Calculated properties

As measured, MnIrSn (F-43m) has a volume of 19.69 Å³/atom (diffraction). With r2SCAN, we obtain for MnIrSn (F-43m) a volume of 19.4 Å³/atom.
Calculations on Ta<sub>2</sub>Mo<sub>9</sub> (P-1) with r2SCAN yield a volume of 16.0 Å³/atom.
Calculations on Ga<sub>2</sub>Al<sub>10</sub>AsP<sub>7</sub>Sb<sub>4</sub> (Cm) with PET-MAD-S 1.6 (machine-learned potential) yield a volume of 23.5 Å³/atom.
With BEEF-vdW, we obtain for Sc<sub>6</sub>Ru<sub>3</sub>Ir<sub>2</sub> (Immm) a volume of 18.1 Å³/atom.
With r2SCAN, we obtain for ordered Sc<sub>0.1</sub>In<sub>0.3</sub>Ga<sub>0.2</sub>Al<sub>0.4</sub>N (C2) a volume of 12.4 Å³/atom.
With B3LYP, we obtain for CdBeHg<sub>2</sub>Te<sub>4</sub> (I-42m) a volume of 33.4 Å³/atom.
With EAM (force field), we obtain for TiPdAu<sub>2</sub> (Pmmn) a volume of 16.9 Å³/atom.
With PET-OMat-S (machine-learned potential), we obtain for AgZnVO<sub>4</sub> (I-4) a volume of 16.0 Å³/atom.
Calculations on ordered Ta<sub>2</sub>Ga<sub>0.5</sub>Al<sub>0.5</sub>C (P-6m2) with PBEsol yield a volume of 14.0 Å³/atom.
With PBEsol, we obtain for Co<sub>3</sub>AlCu<sub>3</sub> (Cm) a volume of 11.5 Å³/atom.
Experimentally, Sb2Se3 (Pnma) has a volume of 27.09 Å³/atom (diffraction). Calculations on antimony selenide (Sb<sub>2</sub>Se<sub>3</sub>) (P-3m1) with r2SCAN+D3(BJ) yield a volume of 27.5 Å³/atom.
Calculations on AtBr<sub>3</sub> (Cmc2<sub>1</sub>) with HSE06+D3(BJ) (remark: doubtful: it relaxed to a cell whose proportions differ from the given one's by over 8%) yield a volume of 34.9 Å³/atom.
With SevenNet-l3i5 (machine-learned potential), we obtain for VPtPd6 (P4/mmm) a volume of 15.1 Å³/atom.
Calculations on ordered Ta<sub>1.5</sub>Nb<sub>0.5</sub>S<sub>5</sub> (P1) with PBEsol yield a volume of 20.4 Å³/atom.
With SevenNet-0 (machine-learned potential), we obtain for Ca2CoTeO6 (P21/c) a volume of 12.2 Å³/atom.
Calculations on Cd<sub>3</sub>PbS<sub>4</sub> (Pm-3m) with SCAN+rVV10 yield a volume of 21.5 Å³/atom.